With hybrid DFT (HSE06), we obtain for PbTiO4 [Cmmm] (+2.4% biaxial strain in the (001) plane, other dimensions held) a calculated energy band gap of 2.11 eV.
With PET-OMat-S (machine-learned potential), we obtain for Co2Pt3PdSi3 [Amm2] an E$_{form}$ of -0.46 eV/atom.
Calculations on trigonal MoTiN [No. 156] with DFT (PBEsol) yield an E$_{form}$ of -1.01 eV/atom.
With DFT (PBE), we obtain for rhombohedral AlLuGa$_{2}$O$_{6}$ [No. 146] (-2% strain applied along the [0001] axis) an average transverse strain of 0.400 %.
Calculations on SiGe [R-3m] (-1% uniaxial strain along [11-20]) with GFN1-xTB (tight binding) (remark: without LO-TO splitting) yield a highest Γ-point phonon frequency of 389 1/cm. In experiments on Si0.5Ge0.5 (diamond-type random alloy, Fd-3m), the highest zone-centre phonon is 490 cm⁻¹ (film, 300 K, Raman scattering).
With PET-MAD-S 1.6+D3(BJ) (machine-learned potential), we obtain for ZnSnN2 [R3m] an E$_{form}$ of -0.06 eV/atom.
Calculations on trigonal Al$_{2}$ZnSrAs [No. 156] with DFT (r2SCAN) yield a volume of 23.1 Å³/atom.
Calculations on orthorhombic W$_{3}$VTa$_{2}$ [No. 65] with rev-vdW-DF2 (remark: doubtful: it includes the strain energy of another functional's geometry) yield an E$_{form}$ of -0.06 eV/atom.
Calculations on a sheet of Mo$_{3}$S$_{4}$Te$_{2}$ (-1.6% uniaxial strain along the shortest lattice vector) with DFT (PBE) (remark: doubtful) yield an electron affinity χ of 3.34 eV.
With PBE+U, we obtain for monoclinic Fe$_{2}$AsO$_{5}$ [No. 15] a highest spin moment of any atom of 4.280 Bohr magnetons.
Calculations on B2 GaCo [No. 221] (-1.2% strain applied along the [110] axis) with AM05 yield a lowest zone-centre optic mode frequency (negative when imaginary) of 239.5 1/cm.
With BLYP, we obtain for monoclinic NbTaHf$_{2}$C$_{4}$ [No. 12] an electronic DOS in a window of about ±0.2 eV centered on the Fermi energy of 0.306 states/eV per atom.